Simulation summary

DFT-HSE06 predicts that orthorhombic Rh2 Sn1 Ti1 (Immm) has a V/N of 15 Å3/atom.
DFT-PBEsol gives tetragonal Mo1 Ta2 (P4/mmm) a V/N of 17 Å3/atom.
DFT-r2SCAN gives CaZnSbH (R-3m) a V/N of 21 Å3/atom.
DFT-r2SCAN predicts that Pd6Al (R-3) has a V/N of 15 Å3/atom.
DFT-PBEsol gives monoclinic Cd2 S2 Te1 Zn1 (Cm) a V/N of 26 Å3/atom.
SevenNet-l3i5 (machine-learned potential) gives cubic In1 Mg1 Pt1 (F-43m) a V/N of 22 Å3/atom.
HSE06+D3 predicts that monoclinic Hf1 S3 Se3 Zr2 (Cm) has a V/N of 25 Å3/atom.
DFT-r2SCAN gives tetragonal Cd1 Li2 Se4 Si1 (I-42m) a V/N of 24 Å3/atom.
DFT-HSE06 gives monoclinic Ag1 Cd1 P1 S4 (C2) a V/N of 25 Å3/atom.
DFT-r2SCAN gives Cu9AlIn2 (Immm) a V/N of 13 Å3/atom.
HSE06+D3 predicts that monoclinic Sb4 Se1 Te5 (P2/m) has a V/N of 31 Å3/atom.
DFT-PBEsol predicts that monoclinic Co5 Fe2 Ni2 Pd3 (C2/m) has a V/N of 12 Å3/atom.
SevenNet-l3i5 (machine-learned potential) predicts that orthorhombic As1 In2 P1 S6 (Imm2) has a V/N of 28 Å3/atom.
DFT-HSE06 gives monoclinic Cd2 Mg2 S3 Se2 Zn1 (Cm) a V/N of 24 Å3/atom.
DFT-PBEsol gives tetragonal Co4 Ge6 Mg1 (I-42m) a V/N of 14 Å3/atom.
DFT-PBEsol predicts that VCo3Ni3 (P63/m) has a V/N of 11 Å3/atom.
PET-OMAD-S (machine-learned potential) predicts that Cs2KRbSe6 (Cm) has a V/N of 33 Å3/atom.
DFT-r2SCAN predicts that Tl2HgSiTe4 (I-42m) has a V/N of 33 Å3/atom.
In the lab, Hf1 Ir3 (Pm-3m) shows a volume of 15.13 Å³/atom (diffraction). TM predicts that cubic Hf1 Ir3 (Pm-3m) has a V/N of 15 Å3/atom.
DFT-PBEsol gives tetragonal Ag1 Cd4 Li4 Ti1 (P4/m) a V/N of 18 Å3/atom.
DFT-r2SCAN predicts that orthorhombic Ba4 Bi2 Ca1 N2 Sr1 (Cmmm) has a V/N of 32 Å3/atom.
When SnO2 (P42/mnm) is measured, the volume is 11.92 Å³/atom (diffraction). PBEsol+D3 predicts that trigonal tin(IV) oxide (SnO2) (P-3m1) has a V/N of 13 Å3/atom.
DFT-PBEsol gives orthorhombic Au10 Mo1 Re1 (Imm2) a V/N of 17 Å3/atom.
DFT-PBEsol predicts that cubic Hf1 Sb1 (P2_13) has a V/N of 22 Å3/atom.